Computed values

| Crystal | Symmetry | Case | measured | Functional | Volume [Å³ per atom] |
|---|---|---|---|---|---|
| Al5GaN5P | R3 | - | - | PET-OMAD-S (machine-learned potential) | 12.0 |
| Cd3BeSe2Te2 | Pmm2 | - | - | TM | 28.0 |
| Zn2BeMgTe4 | P3m1 | - | - | PBEsol+U | 27.6 |
| Al2VHf3C2 | P3m1 | - | - | HSE06 | 15.3 |
| Mg4SSe2Te | P-4m2 | - | - | PET-MAD-S 1.6 (machine-learned potential) | 27.0 |
| CdCsP | P63/mmc | - | - | PBEsol | 31.5 |
| C40 CrSi2 | P6222 | - | volume = 12.02 Å³/atom (diffraction) | PBEsol | 11.6 |
| Zn3CdMg2Te6 | P3m1 | (0001) in-plane biaxial strain of +2.4% | - | r2SCAN+D4 | 31.9 |
| LaScCu2Ga2 | P-3m1 | at 3 GPa | - | r2SCAN+SOC | 18.7 |
| InSnRbBr6 | P312 | - | - | WC | 39.2 |
| Ir2NbTaLa | F222 | - | - | HSE06 | 21.1 |
| AlNaSe2 | I-42d | - | AlNaSe2 (C2/c): volume = 24.88 Å³/atom (diffraction) | PET-OMAD-S (machine-learned potential) | 25.8 |
| GeBi2SeTe3 | R3m | (11-20) in-plane biaxial strain of +1.2% | - | GFN1-xTB (tight binding) | 27.7 |
| ZnCuNiLa | R3m | - | - | PET-OMat-S (machine-learned potential) | 18.9 |
| AlIn2N3 | Pm | - | - | SevenNet-0 (machine-learned potential) | 14.1 |
| NaH2N | P21/m | - | NaH2N (Fddd): volume = 11.79 Å³/atom (diffraction) | WC | 9.3 |